When monoclinic GaZnS<sub>2</sub>Cl (space group No. 10) is calculated with DFT-PBE, the average distance from the Zn site to its 6 nearest neighbors is 2.585 Å.

We ran PET-OMat-S (machine-learned potential) on tetragonal PdCo<sub>2</sub>Fe (space group No. 99) and found that its elastic stiffness constant C<sub>44</sub> is 95.07 GPa, its isotropic Poisson ratio (VRH) is 0.317, its isotropic aggregate V<sub>P</sub> is 5.235 km/s, its polycrystalline transverse sound velocity is 2.710 km/s and its θ<sub>D</sub> from elastic constants is 391.0 K.

When antiperovskite InSc<sub>3</sub>B (at 12 GPa) is calculated with DFT (LDA), the near-Fermi-level density of states (DOS, window half-width ≈ 0.2 eV) is 1.100 states/eV per atom.

We ran DFT (LDA) on B1 lithium fluoride (remark: doubtful) and found that its orientationally averaged effective hole mass (harmonic average) is 2.233 m_e.

When epsilon-tantalum mononitride (space group No. 189) (-0.8% uniaxial strain along [0001]) is calculated with DFT-PBE, the computed band gap is 0.00 eV. As measured, unstrained TaN (ε, hexagonal, P-62m) has a band gap of 0 eV (a metal, no gap).

When rhombohedral Al<sub>2</sub>Zr<sub>5</sub>C<sub>3</sub> (space group No. 166) (-1% biaxial strain in the (0001) plane) is calculated with DFT-PBEsol, the cell volume per atom is 15.9 Å³ per atom.

We ran revPBE on 2H-copper indium oxide (+3.6% biaxial strain in the (0001) plane) and found that its computed band gap is 0.21 eV.

We ran PW91 on tetragonal rutile stannic oxide (+3% biaxial strain in the (001) plane) and found that its cell volume per atom is 13.5 Å³ per atom. Experiment gives unstrained SnO2 (P42/mnm) a volume of 11.92 Å³/atom (diffraction).

We ran GFN1-xTB (tight binding) on Mo3SnS8 (space group Pmm2) (+2.4% biaxial strain in the (010) plane, other dimensions held) (remark: doubtful: it relaxed to a cell whose proportions differ from the given one's by over 8%) and found that its near-Fermi-level density of states (DOS, window half-width ≈ 0.4 eV) is 0.198 states/eV per atom, its energy relative to the unstrained structure is 11.35 meV atom⁻¹ and its average in-plane normal stress (+ tensile, − compressive) is 3.994 GPa.

When FeCo2Sn3 (space group Cmmm) (+0.5% uniaxial strain along [100]) is calculated with DFT-PBEsol, the near-Fermi-level density of states (DOS, window half-width ≈ 0.2 eV) is 1.052 states/eV per atom, the degree of spin polarisation around E<sub>F</sub> is -58.28 %, the max. atomic spin moment m<sub>s</sub> is 1.455 μB, the energy relative to the unstrained structure is 0.240 meV atom⁻¹ and the uniaxial stress (+ tensile, − compressive) is 0.912 GPa.

We ran DFT-PBEsol on cristobalite-type boron phosphate (space group No. 82) (+0.8% biaxial strain in the (001) plane) (remark: without LO-TO splitting) and found that its highest-frequency Γ mode without LO–TO splitting is 1101 cm-1.

We ran PBE+D3(BJ) on Sn2S3Se (space group P-3m1) (remark: doubtful: it relaxed to a cell whose proportions differ from the given one's by over 8%) and found that its near-Fermi-level density of states (DOS, window half-width ≈ 0.4 eV) is 0.343 states/eV per atom.

When ZnSiN2 (space group P-6m2) is calculated with r2SCAN+D3(BJ), the cell volume per atom is 11.4 Å³ per atom.

When hexagonal Au<sub>2</sub>Ge (space group No. 194) is calculated with DFT-PBEsol, the cell volume per atom is 17.6 Å³ per atom.

When rock-salt calcium selenide (space group No. 225) is calculated with DFT-r2SCAN (remark: without LO-TO splitting), the highest-frequency Γ mode without LO–TO splitting is 180 cm-1. Experiment gives it a highest zone-centre phonon of 168 cm⁻¹ (single crystal, infrared reflection).

We ran GW (G0W0 from PBE) on trigonal Zn<sub>2</sub>SeTe (space group No. 156) and found that its computed band gap is 0.99 eV. Experimentally, ZnSe0.5Te0.5 (alloy, F-43m) has a band gap of 2.12 eV.

When monoclinic CrMo<sub>2</sub>W<sub>3</sub>N<sub>6</sub> (space group No. 12) (+1.2% biaxial strain in the (001) plane) is calculated with DFT-PBE, the near-Fermi-level density of states (DOS, window half-width ≈ 0.4 eV) is 0.467 states/eV per atom, the degree of spin polarisation around E<sub>F</sub> is 12.74 %, the max. atomic spin moment m<sub>s</sub> is 2.077 μB, the energy relative to the unstrained structure is 5.993 meV atom⁻¹ and the average in-plane normal stress (+ tensile, − compressive) is 8.041 GPa.

When monoclinic HgCd<sub>3</sub>Te<sub>4</sub> (space group No. 8) (+1% biaxial strain in the (100) plane) is calculated with Stillinger-Weber (force field), the cell volume per atom is 34.3 Å³ per atom.

When CoCu (space group Cmmm) is calculated with MACE-MPA-0 (machine-learned potential), the formation energy from the elements is 0.19 eV/atom.

When β-silicon carbide (+3% uniaxial strain along [110]) is calculated with GW (G0W0 from PBE), the computed smallest valence-to-conduction band gap at the same k-point is 5.337 eV. Experimentally, unstrained SiC (3C, F-43m) has a smallest direct gap of 6.0 eV (298 K).

We ran GLLB-SC on monoclinic TiSi<sub>2</sub>O<sub>6</sub> (space group No. 5) and found that its orientationally averaged effective hole mass (harmonic average) is 3.798 m_e.

We ran DFT-r2SCAN on ZrW2HfSi4 (space group Pmm2) (at 4 GPa) and found that its near-Fermi-level density of states (DOS, window half-width ≈ 0.2 eV) is 0.356 states/eV per atom.

We ran PBEsol0 on orthorhombic Al<sub>3</sub>PAsSb (space group No. 44) and found that its computed smallest valence-to-conduction band gap at the same k-point is 2.535 eV.

When monoclinic GeSi<sub>5</sub>N<sub>8</sub> (space group No. 6) (+0.75% biaxial strain in the (001) plane) is calculated with DFT (LDA), the computed band gap is 3.64 eV.

We ran DFT-PBE on cubic Pt<sub>3</sub>Ag (space group No. 221) (on the lattice of AgAl3) (remark: doubtful) and found that its Fermi velocity averaged over the Fermi surface is 3.503 10⁵ m/s.

When MnPd (space group C2/m) (at 12 GPa) is calculated with DFT-PBEsol, the net magnetic moment μ is 0.00 Bohr magnetons per atom.

We ran DFT-PBEsol on a sheet of BiSb3Se4Te2 and found that its computed band gap is 0.80 eV.

We ran DFT-PBEsol on trigonal GaBiN<sub>2</sub> (space group No. 156) (on the lattice of InGaN2) and found that its near-Fermi-level density of states (DOS, window half-width ≈ 0.2 eV) is 0.132 states/eV per atom.

We ran DFT (LDA) on orthorhombic SiGe<sub>7</sub> (space group No. 38) and found that its lowest zone-center optical phonon frequency (negative if imaginary) is 56.39 cm-1.

We ran DFT-r2SCAN on CoSn-type iron monostannide (remark: not the ground state; doubtful) and found that its cell volume per atom is 18.3 Å³ per atom. Measurements on FeSn (P6/mmm) find a volume of 18.15 Å³/atom (diffraction).

When orthorhombic AgAu<sub>7</sub> (space group No. 47) (+0.75% uniaxial strain along [001]) is calculated with PET-MAD-S 1.6 (machine-learned potential), the cell volume per atom is 17.8 Å³ per atom.

When rhombohedral HfZn<sub>2</sub>GeO<sub>6</sub> (space group No. 148) (on the lattice of Zn2HfSnO6) is calculated with DFT-PBE, the computed smallest valence-to-conduction band gap at the same k-point is 2.448 eV.